Crystal	Space group	System	Method	Remark	Result	measured
RbLiZnO₂	I4̄m2, #119	-	r²SCAN	-	atomic volume 14.0 Å^3/atom	-
LaAsO₃	R3m, #160	-	r²SCAN	-	a 6.464 Å; density 4.340 g/cm³; mean distance to the closest neighbouring atom 1.901 Å	-
Y₂PtPd	Fm3̄m, #225	-	r²SCAN	-	bulk resistivity at room temperature 11.8 μΩ·cm	-
SnZn₄Te₂Se₃	Cm, #8	-	rev-vdW-DF2	-	calculated bandgap 1.16 eV	-
In₃Ga₂AlP₂As₄	P1, #1	-	PBEsol+D3(BJ)	-	atomic volume 23.8 Å^3/atom	-
Cs₂RbKClF₃	Pm, #6	-	PBEsol+D3(BJ)	-	formation energy from the elements -2.73 eV per atom	-
In₄Se₃S₂	C2/m, #12	-	HSE06	-	formation energy from the elements -0.55 eV per atom	-
CBrN	Pmmn, #59	4 GPa	r²SCAN+D3(BJ)	without LO-TO splitting	ω_max(Γ) 2257 cm⁻¹	CBrN (Pmmn) at ambient pressure: highest zone-centre phonon = 2190 cm⁻¹ (polycrystal, 78 K, Raman)
Rb₂PtSe₂	Immm, #71	-	GGA-PBEsol	-	lowest zone-center optical phonon frequency (negative if imaginary) 53.97 cm⁻¹; mean electronic dielectric constant ε∞ 6.109; long-wavelength index of refraction (isotropic average) 2.472	-
YAg₂Zn₂	I4/mmm, #139	+1.2% isotropic strain within the (110) plane	r²SCAN	-	lowest zone-center optical phonon frequency (negative if imaginary) 89.73 cm⁻¹	-
TlInZnSiTe₄	I222, #23	-	AM05+SOC	doubtful: it includes the strain energy of another functional's geometry	formation energy from the elements -0.19 eV per atom	-
Sc₂GeTe	R3̄m, #166	-	GGA-PBEsol	without LO-TO splitting	ω_max(Γ) 250 cm⁻¹	-